First-principles data

We ran r2SCAN meta-GGA on YRhZn intermetallic (space group Cmcm) and found that its resistivity at 300 K is 25.0 μΩ cm.
When wurtzite indium(III) phosphide (-2.4% [11-20] uniaxial strain, lateral dimensions fixed) is calculated with DFT (PBEsol), the lowest optical phonon at the zone centre (negative if imaginary) is 47.52 cm⁻¹.
When Fe2Rh intermetallic (space group Fd-3m) is calculated with r2SCAN meta-GGA, the net moment is 2.16 μB per atom.
We ran HSE06+D3(BJ) on the vanadium tin selenide VSn2Se6 (space group R-3) (remark: not the ground state; doubtful) and found that its density of states within about 0.2 eV of the Fermi level is 0.308 states/eV per atom.
When scheelite-type calcium molybdenum oxide is calculated with PET-MAD-S 1.6 (machine-learned potential), the lowest optical phonon at the zone centre (negative if imaginary) is 111.8 cm⁻¹.
When Y2Mn2CSi2 (space group C2/m) (at 1.5 GPa) is calculated with r2SCAN meta-GGA, the volume is 15.8 Å³ per atom.
When ilmenite zinc tin trioxide (ε_biax = +1.5% in the (0001) plane) is calculated with GLLB-SC, the calculated smallest direct gap is 3.392 eV. Measurements on unstrained ZnSnO3 (R-3) find an optical gap of 3.7 eV (at an unstated temperature, by optical absorption).
When Hg2ZnSeTe2 (space group Imm2) is calculated with SOGGA11 (remark: without LO-TO splitting), the top optical phonon is 173 cm⁻¹.
We ran HSE06 hybrid DFT on marcasite-type iron diselenide (space group Pnnm) and found that its calculated band gap is 1.64 eV. Experiment gives FeSe2 (Pnnm) a band gap of 0.9 eV.
We ran PET-OMat-S (machine-learned potential) on InGa3Al4P8 (space group R3m) and found that its bulk modulus is 76 GPa.
When MoRh intermetallic (space group Cmmm) is calculated with r²SCAN+SOC, the energy of formation is -0.18 eV per atom.
We ran rVV10 on HfSeH2 (space group R-3m) (ε_biax = -2% in the (0001) plane) and found that its volume is 12.7 Å³ per atom.
We ran PET-OMat-S (machine-learned potential) on Co2ZnGe2 (space group P-3m1) and found that its shear modulus (Hill average) is 58.26 GPa, its Young's modulus (Hill average) is 152.8 GPa, its elastic constant C11 is 201.7 GPa, its elastic constant C12 is 86.57 GPa, its elastic constant C13 is 87.24 GPa and its elastic constant C33 is 310.7 GPa.
We ran r2SCAN meta-GGA on the cesium magnesium arsenide CsMg4As3 (space group P4/mmm) and found that its static permittivity is 12.2.
When LaPdGa intermetallic (space group C2/m) is calculated with r2SCAN meta-GGA, the mean distance from the Pd site to its 10 nearest neighbours is 3.046 Å.
When ZnSc4Zr (space group P4/mmm) is calculated with MACE-MPA-0 (machine-learned potential), the lowest optical phonon at the zone centre (negative if imaginary) is 72.81 cm⁻¹.
We ran r²SCAN+D3(BJ) on the zirconium tin bromide ZrSnBr8 (space group P2) (remark: doubtful) and found that its hole mass (harmonic mean over directions) is 1.484 m_e.
When ZrAuCd4 intermetallic (space group P6/mmm) is calculated with PET-OMAD-S (machine-learned potential) (remark: without LO-TO splitting), the top optical phonon is 174 cm⁻¹.
When Ba2Mn2FeCoP4 (space group C222) is calculated with r2SCAN meta-GGA (remark: doubtful: the cells may be in different spin or electronic states, so their differences needn't come from the stated change), the density of states within about 0.4 eV of the Fermi level is 0.769 states/eV per atom, the highest zone-centre vibration of the computed cell is 430.7 cm⁻¹ and the energy of mixing from BaMnCoP2 and BaMnFeP2 in the I-4m2 structure is 94.25 meV/atom.
When TaAu intermetallic (space group P4/mmm) is calculated with MS0, the volume is 16.8 Å³ per atom.
When Ta2Mo intermetallic (space group P4/nmm) is calculated with PET-OMat-S (machine-learned potential), the energy of formation is -0.08 eV per atom.
We ran MACE-MPA-0 (machine-learned potential) on Sc2HfCu intermetallic (space group P4/mmm) (-1% axial strain in the [001] direction) and found that its lowest optical phonon at the zone centre (negative if imaginary) is 98.43 cm⁻¹.
When the silver aluminum silicide AgAl4Si (space group P4/mmm) is calculated with HSE06 hybrid DFT (remark: doubtful), the density of states within about 0.2 eV of the Fermi level is 0.321 states/eV per atom.
When silver tetracyanoborate (space group P-43m) is calculated with r2SCAN meta-GGA, the static permittivity is 3.1.